Simulation summary

Crystal; Space group; Case; Theory; Remark; net magnetization [μ_B/atom]; experiment
Pd2Co3Fe(11-20) slab; #156; 5.2 Å thin film; DFT-PBEsol; -; 1.50; -
Fe8Si; #139; -; DFT-PBEsol; doubtful; 0.17; -
plutonium oxybromide(100) slab; #129; 8.1 Å thin film; HSEsol; -; 1.67; -
AlNiCoRu(100) slab; #119; 5.4 Å thin film; hybrid DFT (HSE06); -; 1.07; -
Al5Rh6Mn; #65; -; DFT (LDA); -; 0.37; -
FeTlBr3(001) slab; #62; 22.6 Å thin film; DFT (LDA); -; 0.80; -
Al4Co6NiCu; #139; -; hybrid DFT (HSE06); doubtful: the cell isn't fully relaxed; 0.68; -
MnFeB2; Amm2; -; hybrid DFT (HSE06); -; 1.24; MnFeB2 (alloy, Pnma): saturation moment per atom = 0.6816 μB (magnetometry)
Fe2Ge; -; (110) film, with a thickness of about 11 Å; HISS; -; 1.93; -
FeTlBr4; #52; -; DFT (LDA); not the ground state; 0.83; -
V2NiSe4; -; (010) film, ~8 Å thick, outermost Se replaced by Te; vdW-DF-cx; -; 0.19; -
NiCo3O8; #166; sheet, 2L; DFT (r2SCAN); -; 0.25; -
Ru2Ir2Co; R3m; (11-20) surface, 9.3 Å film; DFT (r2SCAN); -; 0.57; -
RuBa2O2Se2(010) slab; #12; 6.0 Å thin film; hybrid DFT (HSE06); -; 0.24; -
Al4InCo5(101) slab; #123; 5.6 Å thin film; DFT-PBEsol; -; 0.31; -
MnAu2Ag6; C2/m; -; HLE17; -; 0.50; -
Pt4Co(110) slab; #87; 4.3 Å thin film; hybrid DFT (HSE06); -; 0.92; -
FeCo4Pt; P6/mmm; (10-10) surface, 3.5 Å film; hybrid DFT (HSE06); doubtful: the cells may be in different spin or electronic states, so their differences needn't come from the stated change; 2.00; -
GeCr2VSe2S4; #1; -; BEEF-vdW; -; 0.73; -
Fe3In; P63/mmc; (0001) surface, 8.4 Å film; DFT-PBEsol; -; 1.77; -
UGeTe(100) slab; #139; 8.1 Å thin film; DFT (LDA); -; 0.63; -
AlCo3; #225; -; DFT (LDA); -; 0.92; -
VAu8; I4/mmm; (001) surface, 8.0 Å film; HSE12s; not the ground state; 0.35; -
Ga5NiIr6(001) slab; #71; 19.1 Å thin film; DFT-PBEsol; -; 0.08; -